tetragonal BrCl₂Rb (P4/mmm, No. 123); r2SCAN; volume per atom 37 Å3/atom
frohbergite (iron ditelluride); PBE; volume per atom 21 Å3/atom; vs lab value: volume 21.44 Å³/atom (diffraction)
hexagonal BaLiP (P6̄m2, No. 187); r2SCAN; volume per atom 25 Å3/atom
tetragonal AcGe₂Pt₂ (I4/mmm, No. 139); r2SCAN; volume per atom 21 Å3/atom
monoclinic AsLa₂O₂ (C2/m, No. 12); HSE06; volume per atom 22 Å3/atom
LiTi2Mn2Al (C2/m); r2SCAN; volume per atom 15 Å3/atom
orthorhombic CeLaLu₂O₆ (Pmc2₁, No. 26); r²SCAN+U; volume per atom 15 Å3/atom
cubic Mg₃NiS₄ (Pm3̄m, No. 221); r²SCAN+rVV10; volume per atom 17 Å3/atom
orthorhombic K₂P₂Pt (Cmcm, No. 63); PBE; volume per atom 29 Å3/atom
triclinic Cl₃KV (P1̄, No. 2); r²SCAN+U; volume per atom 25 Å3/atom
KAuO2 (C2/m); r²SCAN+rVV10; volume per atom 16 Å3/atom; vs lab value: KAuO2 (Pmmm): volume 15.75 Å³/atom (diffraction)
La3SbSe3 (R3c); PBEsol; volume per atom 27 Å3/atom
Ba2La2Cu2ZnSiO10 (Fmm2); r2SCAN; volume per atom 14 Å3/atom
Rb2Mn4S5 (C2/m); PBE; volume per atom 26 Å3/atom
monoclinic B₂BiLaO₆ (P2₁, No. 4); PBE; volume per atom 13 Å3/atom
tetragonal Cu₂FeMnS₄ (P4̄2₁m, No. 113); r2SCAN; volume per atom 19 Å3/atom